Calculated properties

1. ZnAuAc (P63/mmc): r²SCAN plasma frequency ωp 4.42 eV, rms electron group velocity at EF 5.16 ×10⁵ m/s, resistivity–mean free path product (ρλ) 14.9 ×10⁻¹⁶ Ω m², minimum plasma frequency 4.16 eV, largest principal plasma frequency 4.55 eV, product of bulk resistivity and mean free path (ρ0λ) along the optimal axis 14.0 ×10⁻¹⁶ Ω m²
2. In2Ba4O7 (Cmcm): r2SCAN+rVV10 electron effective mass along c 0.41 m0, electron effective mass along [100] 0.41 m0, me*[010] 0.65 m0
3. In2Se3 (indium(III) selenide) (Cc): r2SCAN+rVV10 bulk modulus divided by modulus of rigidity 1.91, longitudinal wave velocity 3.00 km/s, transverse sound velocity 1.66 km/s, average elastic wave velocity vm 1.85 km/s, T_Debye 180 K, κ_min 0.37 W/m·K
4. Cu4PtO5 (P2/m): r²SCAN effective hole mass along a direction 21° from the a axis 1.9 m0, hole effective mass along the b axis 3.6 m0, hole mass mh at 9 degrees from [101] 6.8 m0
5. ZrIrSb (F-43m): HSE calculated bandgap energy 2.08 eV; vs lab value: optical gap 1.9 eV (diffuse reflectance)
6. PdBaP (P213): r²SCAN minimum Pd–P interatomic distance 2.38 Å, minimum Ba–P interatomic distance 3.19 Å
7. Al11CrCa (C2/m): r²SCAN g(EF) 0.37 per eV per atom
8. SnRhLa3 (Pnma): r²SCAN occupation n_5d per La atom 2.1, barycentre of the filled part of the La 5d band referenced to the Fermi energy -1.81 eV, occupation n_4f per La atom 0.2, barycentre of the filled part of the La 4f band referenced to the Fermi energy -1.72 eV, occupation n_4d per Rh atom 8.3, barycentre of the filled part of the Rh 4d band referenced to the Fermi energy -2.80 eV
9. GaAs (gallium arsenide) (P42/mnm): r2SCAN+rVV10 minimum Ga–As interatomic distance 2.43 Å
10. Ir2W (Pnma): r²SCAN (remark: metallic, and in good metals electrons carry most of the heat) bulk modulus divided by modulus of rigidity 1.77, longitudinal wave velocity 5.49 km/s, transverse sound velocity 3.12 km/s, average elastic wave velocity vm 3.47 km/s, T_Debye 422 K, κ_min 1.1 W/m·K
11. Y5SiTe5 (C2/m): r2SCAN+rVV10 elastic tensor component C11 106 GPa, elastic tensor component C12 16.8 GPa, elastic tensor component C13 31.7 GPa, elastic tensor component C22 148 GPa, elastic tensor component C23 16.6 GPa, elastic tensor component C33 108 GPa
12. ZnMn2Se4 (Fd-3m): r²SCAN Zn 3d PDOS at EF (states/eV/Zn atom) 0.015, Mn 3d PDOS at EF (states/eV/Mn atom) 0.36, Se 4p PDOS at EF (states/eV/Se atom) 0.46